Calculated properties

Calculations on orthorhombic NaC₈ (No. 70) with PET-OMAD-S (machine-learned potential) yield a B_0 of 125 GPa.

With SevenNet-l3i5 (machine-learned potential), we obtain for Ir2ZnC2 (I4/mmm) (remark: doubtful: it relaxed to a cell whose proportions differ from the given one's by over 8%) a B_0 of 193 GPa.

Calculations on orthorhombic Sn₂TaSc (No. 31) with PET-OMat-S (machine-learned potential) yield a B_0 of 96 GPa.

In the lab, K (Im-3m) shows a bulk modulus of 3.4 GPa (from measured elastic constants). Calculations on bcc potassium metal with GGA-PBEsol yield a B_0 of 4 GPa.